Calculated properties

PaRbSe3 in No. 221 | DFT (PBEsol) | mean atomic volume: 32.4 Å³ per atom
CoWO2F4 in C2 | DFT (PBE) | mean atomic volume: 15.7 Å³ per atom
SiONH in Ima2 | DFT (PBE) | mean atomic volume: 12.0 Å³ per atom
NbMnF6 in No. 225 | DFT (PBE) | mean atomic volume: 17.4 Å³ per atom; vs experiment: NbMnF6 (R-3): volume 15.07 Å³/atom (4 K, diffraction)
Al2VO8As in No. 5 | r2SCAN+U | mean atomic volume: 16.3 Å³ per atom
LaCaCs2Br6 in No. 160 | DFT (r2SCAN) | mean atomic volume: 39.2 Å³ per atom
La2FeVO6 in P21/c | r2SCAN+U | mean atomic volume: 12.2 Å³ per atom
CsAsTeO6 in No. 74 | DFT (r2SCAN) | mean atomic volume: 13.4 Å³ per atom